Simulation summary

Task: estimate the DFT (LDA) result for KGe₃P₃ in No. 26.
Answer: calculated smallest valence-to-conduction band gap at the same k-point 1.362 eV

Task: estimate the DFT (r2SCAN) result for In4AlP2Sb3 in Imm2 (+0.5% biaxial strain in the (001) plane).
Answer: calculated smallest valence-to-conduction band gap at the same k-point 0.348 eV

Q: What does PBE0@PBE give for Ga₃Al₃NP₅ in No. 8 (uniaxial strain ε = +1% along [010])?
A: The calculated smallest valence-to-conduction band gap at the same k-point is 1.385 eV.

Task: estimate the DFT-PBEsol result for GaAl2As3 in Imm2 (at 6 GPa).
Answer: calculated smallest valence-to-conduction band gap at the same k-point 1.572 eV

Q: What does HSE06@PBE give for MgGa2O4 in R3m?
A: The calculated smallest valence-to-conduction band gap at the same k-point is 3.966 eV.

Task: estimate the HSE06@PBE result for cubic strontium zirconate.
Answer: calculated smallest valence-to-conduction band gap at the same k-point 5.540 eV

Q: What does DFT-PBE give for SnSi₃ in No. 115 (uniaxial strain ε = +1.5% along [110])?
A: The calculated smallest valence-to-conduction band gap at the same k-point is 0.416 eV.

Q: What does HSE06@PBE give for RbAlO₂ (rubidium aluminate) in No. 227?
A: The calculated smallest valence-to-conduction band gap at the same k-point is 4.961 eV.

Q: What does DFT-PBEsol give for Si₂TiO₆ in No. 164?
A: The calculated smallest valence-to-conduction band gap at the same k-point is 0.857 eV.

As measured, unstrained Sr2ZnTeO6 (C2/m) has a band gap of 4.14 eV (powder, 298 K, diffuse reflectance).
Task: estimate the DFT-PBEsol result for Sr2ZnTeO6 in C2/m (+0.75% biaxial strain in the (001) plane).
Answer: calculated smallest valence-to-conduction band gap at the same k-point 1.614 eV

As measured, Li3Sb (Fm-3m) has a smallest direct gap of 3.1 eV (film, optical).
Q: What does B3PW91 give for hexagonal lithium antimonide?
A: The calculated smallest valence-to-conduction band gap at the same k-point is 2.989 eV.

Q: What does DFT (r2SCAN) give for a freestanding sheet of Sn₂PNCl₂?
A: The calculated smallest valence-to-conduction band gap at the same k-point is 0.959 eV.

Experimentally, MgGeO3 (Pbca) at ambient pressure has an optical gap of 5.68 eV (polycrystal, 295 K, diffuse reflectance).
Task: estimate the DFT (LDA) result for ilmenite-type magnesium metagermanate (pressurized to 2.5 GPa).
Answer: calculated smallest valence-to-conduction band gap at the same k-point 4.391 eV

Q: What does hybrid DFT (HSE06) give for ScInN₂ in No. 123?
A: The calculated smallest valence-to-conduction band gap at the same k-point is 2.091 eV.

Q: What does B3LYP give for LuAl₂GaO₆ in No. 146?
A: The calculated smallest valence-to-conduction band gap at the same k-point is 6.315 eV.

Task: estimate the hybrid DFT (HSE06) result for Cd₂GeSiO₆ in No. 146 (uniaxial strain ε = +2.4% along [0001]).
Answer: calculated smallest valence-to-conduction band gap at the same k-point 3.703 eV

Q: What does GLLB-SC give for Si₂GeO₆ in No. 21?
A: The calculated smallest valence-to-conduction band gap at the same k-point is 7.844 eV.

Task: estimate the HSE06@PBE result for Al₃SbAs₂ in No. 156 (sheared by +2.25% between the [112̄0] and [11̄00] axes).
Answer: calculated smallest valence-to-conduction band gap at the same k-point 1.134 eV

Task: estimate the hybrid DFT (HSE06) result for a freestanding sheet of GaBCO.
Answer: calculated smallest valence-to-conduction band gap at the same k-point 2.759 eV

Q: What does HSE06@PBE give for CaHf2O5 in Cmcm?
A: The calculated smallest valence-to-conduction band gap at the same k-point is 6.451 eV.

Task: estimate the PBE0 result for GaAl₃Sb₂As₂ in No. 38.
Answer: calculated smallest valence-to-conduction band gap at the same k-point 1.835 eV

In experiments on BaSrTi2O6 (alloy, Pm-3m), the smallest direct gap is 3.96 eV (film, optical transmittance).
Task: estimate the DFT-PBEsol result for BaSrTi2O6 in Amm2 (+1.5% uniaxial strain along [001]).
Answer: calculated smallest valence-to-conduction band gap at the same k-point 2.327 eV

Task: estimate the HSE06@PBE result for AlGaAs₂ in No. 115 (+1.6% biaxial strain parallel to (001)).
Answer: calculated smallest valence-to-conduction band gap at the same k-point 1.623 eV

Q: What does DFT (r2SCAN) give for Li₈HfO₆ in No. 148 (+3.6% (0001) biaxial strain, out-of-plane dimension fixed)?
A: The calculated smallest valence-to-conduction band gap at the same k-point is 5.843 eV.

In the lab, MgSe (zincblende, F-43m) shows a band gap of 4.0 eV.
Task: estimate the vdW-DF-cx result for rock-salt MgSe in Fm-3m.
Answer: calculated smallest valence-to-conduction band gap at the same k-point 2.618 eV

Task: estimate the rev-vdW-DF2 result for W₄SSe₇ in No. 156 (+1% biaxial strain parallel to (0001)).
Answer: calculated smallest valence-to-conduction band gap at the same k-point 1.008 eV

Task: estimate the PBEsol+D3 result for Al₃PAs₂ in No. 36 (uniaxial strain ε = +3% along [010]).
Answer: calculated smallest valence-to-conduction band gap at the same k-point 1.590 eV

Task: estimate the hybrid DFT (HSE06) result for Zn₂STe in No. 115.
Answer: calculated smallest valence-to-conduction band gap at the same k-point 1.958 eV

Q: What does HSE06@PBE give for SnSi₃O₈ in No. 160 (pressurized to 1.5 GPa)?
A: The calculated smallest valence-to-conduction band gap at the same k-point is 5.017 eV.

Task: estimate the GW (G0W0@PBE) result for GeSiO₄ in No. 65 (uniaxial ε_[100] = +1.6%, ε⊥ = 0).
Answer: calculated smallest valence-to-conduction band gap at the same k-point 5.334 eV

Task: estimate the revPBE+D3(BJ) result for Al₅BN₆ in No. 146 (uniaxial strain ε = +2.4% along [0001]).
Answer: calculated smallest valence-to-conduction band gap at the same k-point 4.364 eV

As measured, unstrained CdTeMoO6 (tetragonal, P-421m) has a band gap of 3.59 eV.
Q: What does HSE06@PBE give for CdTeMoO₆ in No. 113 (+2.4% (001) biaxial strain, out-of-plane dimension fixed)?
A: The calculated smallest valence-to-conduction band gap at the same k-point is 4.798 eV.